Simulation summary

According to r2SCAN+rVV10, Cu4TiTe4 (space group P-43m) has an energy of formation of -0.32 eV per atom.

According to HSE06+D3, CsNaO (cesium sodium oxide) (space group P4/nmm) has an energy of formation of -1.24 eV per atom.

At the r2SCAN+rVV10 level, the Y-Pd-Pb compound YPdPb (space group F-43m) shows an energy of formation of -0.78 eV per atom.

According to r2SCAN meta-GGA, double perovskite Ca2ZnTeO6 has an energy of formation of -2.24 eV per atom.

At the r2SCAN meta-GGA level, K2BeO2 (potassium beryllium oxide) (space group P21/c) shows an energy of formation of -1.99 eV per atom.

At the r2SCAN meta-GGA level, the La-Co-Ga compound LaCo2Ga8 (space group Pbam) shows an energy of formation of -0.36 eV per atom.

According to r2SCAN meta-GGA, PaSiSe (space group P4/nmm) has an energy of formation of -1.05 eV per atom.

At the r2SCAN+rVV10 level, KErTe2 (space group R-3m) shows an energy of formation of -1.63 eV per atom.

According to r2SCAN meta-GGA, CdAs2O6 (space group P-31m) has an energy of formation of -1.41 eV per atom.

According to r2SCAN meta-GGA, Ra2FeNbO6 (radium iron niobium oxide) (space group Fm-3m) has an energy of formation of -2.74 eV per atom.

According to r2SCAN meta-GGA, PrMgGe (praseodymium magnesium germanide) (space group P4/nmm) has an energy of formation of -0.69 eV per atom.

At the r2SCAN meta-GGA level, Ru4SiP (space group Pmc21) shows an energy of formation of -0.43 eV per atom.

At the r2SCAN meta-GGA level, Sr2AgO2Cl (space group R-3m) shows an energy of formation of -2.29 eV per atom.

According to r2SCAN+rVV10, La3C4Cl (space group Immm) has an energy of formation of -0.85 eV per atom.

At the r2SCAN meta-GGA level, Be4P6N12Se (space group I-43m) shows an energy of formation of -0.88 eV per atom.

At the r2SCAN meta-GGA level, NdBeSi (neodymium beryllium silicide) (space group P63/mmc) shows an energy of formation of -0.65 eV per atom.

According to r2SCAN+rVV10, YBiO4 (yttrium bismuth oxide) (space group P4/nbm) has an energy of formation of -2.28 eV per atom.

According to r2SCAN meta-GGA, Ba2InO3Cl (space group P4/nmm) has an energy of formation of -2.59 eV per atom.

According to r2SCAN+rVV10, YHSe (space group R-3m) (spin polarization neglected) has an energy of formation of -1.32 eV per atom.

According to r2SCAN+rVV10, the Hg-Cd compound Hg2Cd3 (space group P-3m1) has an energy of formation of 0.03 eV per atom.

According to r2SCAN meta-GGA, ZrVP (zirconium vanadium phosphide) (space group Pnma) has an energy of formation of -1.22 eV per atom.

At the r2SCAN meta-GGA level, Zr2Ni (space group Cmcm) shows an energy of formation of -0.23 eV per atom. Experiment gives Zr2Ni (I4/mcm) a formation enthalpy of -93.5 kJ/mol (by direct synthesis calorimetry).

At the DFT (PBE) level, the La-Y compound LaY (space group P63/mmc) shows an energy of formation of -0.01 eV per atom.

According to r2SCAN+rVV10, BiCdO2Cl (space group Cmcm) has an energy of formation of -1.37 eV per atom.